{"formula": "SnSSe", "sg": "Cm", "xc": "PET-OMat-S+D3(BJ) (machine-learned potential)", "volume per atom [Å3/atom]": 24.3}
{"formula": "FePSe3", "sg": "R-3", "case": "sheet, 3 layers", "xc": "PBE+D3(BJ)", "remark": "doubtful", "⟨d_NN⟩ [angstrom]": 2.293, "thickness excluding van der Waals radii [angstrom]": 14.29, "average layer-to-layer distance [angstrom]": 5.669}
{"formula": "MgSn3O4", "sg": "Pmm2", "case": "sheet, 1 layer", "xc": "r2SCAN+D3(BJ)", "ΔE_f [eV atom⁻¹]": -1.60}
{"formula": "AlNiCoFe", "sg": "P4mm", "case": "(110) facet, 8.1 Å film", "xc": "PBEsol", "D(E) averaged from about 0.2 eV below to about 0.2 eV above E_F [states/eV per atom]": 0.585, "spin polarization near the Fermi level [%]": -31.96, "maximum local spin moment [μB]": 2.824}
{"formula": "hexagonal perovskite MgCsCl3", "case": "neutral Mg vacancy, 30-atom cell", "xc": "PBE", "calculated largest gap near E_F [eV]": 5.207, "calculated HOMO-LUMO energy gap ΔE_HL [eV]": 0.000, "experimental value": "undoped MgCsCl3 (P63/mmc): band gap 8.5 eV"}
{"formula": "KBi2", "sg": "Fd-3m", "xc": "vdW-DF-cx", "remark": "doubtful: the k-mesh, or the interpolation on it, may be too coarse", "D(E) averaged from about 0.4 eV below to about 0.4 eV above E_F [states/eV per atom]": 0.331}
{"formula": "Nb6PbSi", "sg": "Pm-3", "xc": "PET-OMat-S (machine-learned potential)", "Debye temperature from elastic constants [K]": 313.3}
{"formula": "GeSSe", "sg": "P3m1", "case": "two-dimensional (2D) nanosheet, 4 layers", "xc": "HSE06", "remark": "doubtful: the step to a band edge, which was taken from another method's bands, may not hold here", "calculated E_g^dir [eV]": 0.859}
{"formula": "Hf", "sg": "Cmcm", "case": "Zr substituting for Hf, under +0.75% of biaxial strain in the (10-10) plane, 12.5% Zr", "xc": "r2SCAN", "D(E) averaged from about 0.4 eV below to about 0.4 eV above E_F [states/eV per atom]": 0.783}
{"formula": "Mg2PCl", "sg": "R3m", "case": "Cl-site Te, under +1.2% of biaxial strain in the (0001) plane (on the ordered crystal's own axes), 1 in 7", "xc": "PET-OMat-S (machine-learned potential)", "energy of substitution [eV]": 1.45}
{"formula": "Sn2GeSeTe2", "sg": "P3m1", "case": "(11-20) facet, 6.5 Å film", "xc": "PBE", "⟨d_NN⟩ [angstrom]": 2.736, "slab thickness between the outermost nuclei [angstrom]": 4.390, "shortest interatomic contact [angstrom]": 2.565}
{"formula": "CuPt-type In0.5Al0.5P", "case": "In-site Hg, 1 in 7", "xc": "PBEsol", "energy of substitution [eV]": 1.39}
{"formula": "ferroselite (FeSe2)", "case": "(100) facet, 11.8 Å film", "xc": "r2SCAN", "surface energy [J/m2]": 1.73}
{"formula": "TiTaSi4", "case": "(110) film, about 8 Å thick (on the ordered crystal's own axes)", "xc": "PBEsol", "calculated VBM–CBM gap [eV]": 0.00}
{"formula": "AlGaO3", "sg": "R3c", "case": "Ga-site Cd, 1 in 8", "xc": "PBEsol", "energy of substitution [eV]": 4.46}
{"formula": "Bi2Sb6SeS5Te6", "sg": "Pm", "xc": "r2SCAN+D4", "electron effective mass m* [mₑ]": 0.18}
{"formula": "NbTi2HfN4", "sg": "P3m1", "case": "Ti-site Zr (site 1 of 2), 1 in 8", "xc": "SevenNet-l3i5 (machine-learned potential)", "energy of substitution [eV]": 0.12}
{"formula": "1T-HfSe2", "sg": "P-3m1", "case": "sheet, 1 layer", "xc": "PBE+D3(BJ)", "electron effective mass m* [mₑ]": 0.31}
{"formula": "B1 TaC", "case": "neutral C vacancy, 32-atom cell, Ta-rich", "xc": "PET-MAD-S 1.6 (machine-learned potential)", "formation enthalpy [eV]": -0.80}
{"formula": "β-Si3N4", "sg": "P63/m", "case": "neutral N vacancy (site 1 of 2), 28-atom cell", "xc": "vdW-DF", "total magnetic moment per cell [μB]": 1, "maximum local spin moment [μB]": 0.215}
{"formula": "Hf2LaNaO6", "sg": "Imm2", "xc": "PBEsol", "volume per atom [Å3/atom]": 13.0}
{"formula": "Zn5S3Te2", "sg": "C2", "case": "(100) surface, 8.9 Å film", "xc": "r2SCAN", "remark": "doubtful: it includes the strain energy of another functional's geometry", "surface energy [J/m2]": 0.75}
{"formula": "VHfN2", "sg": "P-6m2", "case": "(11-20) facet, 5.3 Å film", "xc": "r2SCAN", "remark": "doubtful: it includes the strain energy of another functional's geometry", "surface energy [J/m2]": 1.46}
{"formula": "FeCoB", "sg": "Fmmm", "xc": "PBEsol", "remark": "doubtful", "D(E) averaged from about 0.2 eV below to about 0.2 eV above E_F [states/eV per atom]": 0.753}